GaTiRh$_{2}$ (C2/m) was studied in DFT (r2SCAN), where its magnetic moment equals 0.00 μ_B/atom.
Within r²SCAN+rVV10, SnKAs (P$\bar{3}$m1) is found to have a mass density of 4.15 g/cm3, an energy relative to competing phases of 21 meV/atom and a cohesive energy per atom of 2.97 eV/atom.
Within DFT (r2SCAN), Al$_{3}$CoMo$_{2}$ (P6$_{3}$/mmc) (remark: the magnetic order is undecided) is found to have a magnetic moment of 0.00 μ_B/atom.
BiNi$_{2}$V (P4/nmm) was studied in DFT (r2SCAN), where its V/N equals 16.7 Å3/atom.
MoNi$_{2}$O$_{6}$ (P321) was studied in r²SCAN+U, where its magnetic moment equals 0.22 μ_B/atom.
Ga$_{2}$Ta$_{2}$C (P6$_{3}$/mmc) was studied in DFT (r2SCAN), where its bulk modulus K equals 169 GPa.
Mn$_{3}$H$_{13}$P$_{7}$O$_{17}$ (P1) was studied in r²SCAN+U+rVV10, where its energy per unit area required to peel a layer from the bulk equals 6.1 meV/Å^2.
Within DFT (r2SCAN), SnRhNb (F$\bar{4}$3m) is found to have a mass density of 8.91 g/cm3, an energy relative to competing phases of -171 meV/atom and a cohesive energy per atom of 5.62 eV/atom. In experiments on SnRhNb (F-43m), the density is 9.06 g/cm³ (AgAsMg type, powder, X-ray density).
Within r²SCAN+U+rVV10, Cu$_{2}$AlSi$_{4}$O$_{12}$H (P1) is found to have a V/N of 11.0 Å3/atom.
Within DFT (r2SCAN), full-Heusler MnRu$_{2}$Ge is found to have a maximum local magnetic moment of 3.37 Bohr magnetons, a spontaneous magnetization of 0.00 T, a magnitude of the spin polarisation of the Fermi-level density of states of 0.00 % and an energy of the lowest non-ferromagnetic order relative to the ferromagnetic state of -77 meV per magnetic atom. In experiments on it, the ordered moment is 3.8 μB (for Mn, neutron diffraction).
the (11$\bar{1}$) SnCs$_{2}$Se$_{3}$ surface (C2/m) was studied in DFT (r2SCAN), where its E$_{surf}$ equals 0.12 J/m2.
The (0001) surface of beta-HfNBr (R-3m) was studied in HSE06, as a correction to r²SCAN+rVV10, where its HSE06 E$_{vac}$ − E$_{VBM}$ at the most stable surface equals 6.73 eV and its E$_{vac}$ − E$_{C}$ (HSE06) equals 3.93 eV.
Within DFT (r2SCAN), Ti$_{3}$MgO$_{6}$ (R3) is found to have a bulk modulus K of 206 GPa.
Mg2CdAs2 (P63mc) was studied in hybrid DFT (HSE06), where its calculated bandgap equals 0.84 eV.
Within r²SCAN+rVV10, BeZnMg$_{3}$Te$_{5}$ (P2$_{1}$) is found to have a mass density of 4.36 g/cm3, an energy relative to competing phases of 24 meV/atom and a cohesive energy per atom of 3.13 eV/atom.
RbHf3N4 (P-6m2) was studied in DFT (r2SCAN), where its mass density equals 10.27 g/cm3, its energy relative to competing phases equals 60 meV/atom, its cohesive energy per atom equals 6.46 eV/atom and its DOS(E$_{F}$) equals 0.13 per eV per atom.
Within DFT (r2SCAN), Sr7BeTa32O88 (P1) is found to have a magnetic moment of 0.00 μ_B/atom.
Within DFT (r2SCAN), SnTa$_{6}$C$_{5}$ (P6$_{3}$/mmc) is found to have a V/N of 12.6 Å3/atom.
VAgP$_{2}$Se$_{6}$ (P1) was studied in r²SCAN+rVV10, where its mass density equals 4.91 g/cm3, its energy relative to competing phases equals -24 meV/atom and its cohesive energy per atom equals 3.51 eV/atom.
Within r²SCAN+rVV10, HgBaTe (P4/nmm) is found to have a calculated bandgap of 0.69 eV.
W$_{5}$Si$_{3}$ (P4/nmm) was studied in DFT-LDA, where its bulk modulus K equals 283 GPa.
The (100) surface of CdSn2O5 (Cmcm) was studied in DFT (r2SCAN), where its E$_{surf}$ equals 0.88 J/m2.
orthorhombic InLaO$_{3}$ (Pnma) was studied in r²SCANh, where its V/N equals 14.0 Å3/atom. In the lab, it shows a volume of 13.97 Å³/atom (295 K, diffraction).
the (101) ScSmS$_{3}$ surface (Pnma) was studied in the study of adsorption in HSE06 (starting from r²SCAN's structures), where its HSE06 adsorption energy of CO equals -0.39 eV.